| formula | symmetry | case | method | remark | result | measured |
|---|---|---|---|---|---|---|
| cubic Sr₂PbZrO₆ | Fm3̄m | - | SCAN | - | cell volume per atom 14.7 Å³/atom | - |
| orthorhombic Mg₂Co₃O₅ | Imm2 | - | MACE-MPA-0 (machine-learned potential) | - | bulk modulus 140 GPa | - |
| tetragonal ScTaO₄ | P4̄m2 | - | GW (G₀W₀@PBE) | - | theoretical smallest direct gap 4.341 eV | - |
| monoclinic GaAl₂BP₄ | Pm | (001) biaxial strain, ε = +2% | PBE | - | theoretical E_gap 0.85 eV | - |
| Mo2SSe3 | P3m1 | - | MS2 | - | theoretical smallest direct gap 0.888 eV | - |
| Si | - | - | LDA | - | cell volume per atom 19.8 Å³/atom | volume 20.02 Å³/atom (diffraction) |
| ZnSn3O4 | P4mm | - | rVV10 | doubtful | average electron effective mass 0.73 m0 | - |
| orthorhombic Fe₂Co₃Au₃ | Pmmm | at 4 GPa | PW91 | - | theoretical E_gap 0.00 eV | - |
| TiMoCN | R3m | - | r2SCAN | - | average DOS within approximately ±0.2 eV of the Fermi level 0.371 states/eV per atom; average Fermi velocity 5.471 10⁵ m/s | - |
| Ge5SiN8 | I-4 | - | PET-OMat-S (machine-learned potential) | - | bulk modulus 193 GPa | - |
| TiSnS₄ | - | atomically thin sheet, ε_biax = +2.4% in plane | WC | - | theoretical smallest direct gap 0.613 eV | - |
| orthorhombic ordered Sn₀.₁₂₅Ge₀.₈₇₅ | Amm2 | - | GFN1-xTB (tight binding) | without LO-TO splitting | top zone-centre optical mode 240 cm^-1 | Sn0.125Ge0.875 (alloy, diamond cubic, biaxially strained, Fd-3m): highest zone-centre phonon 291.1 cm⁻¹ (film, 300 K, Raman spectroscopy) |
| ordered WS₁.₅Se₀.₅ | - | atomically thin sheet, ε_biax = +3% in plane | HSE06 | doubtful | E_vac − E_VBM 5.65 eV | - |
| monoclinic In₂Ge₂O₇ | - | -2.4% uniaxial strain parallel to [001] | MACE-MPA-0+D3(BJ) (machine-learned potential) | - | total energy per atom referenced to zero strain 3.028 meV per atom; σ (uniaxial, tension positive) -2.985 GPa | - |
| orthorhombic TiNb₃O₈ | Immm | - | PBEsol | - | average DOS within approximately ±0.4 eV of the Fermi level 0.531 states/eV per atom | - |
| rhombohedral Mg₂AsI | R3m | - | PBEsol | - | cell volume per atom 31.2 Å³/atom | - |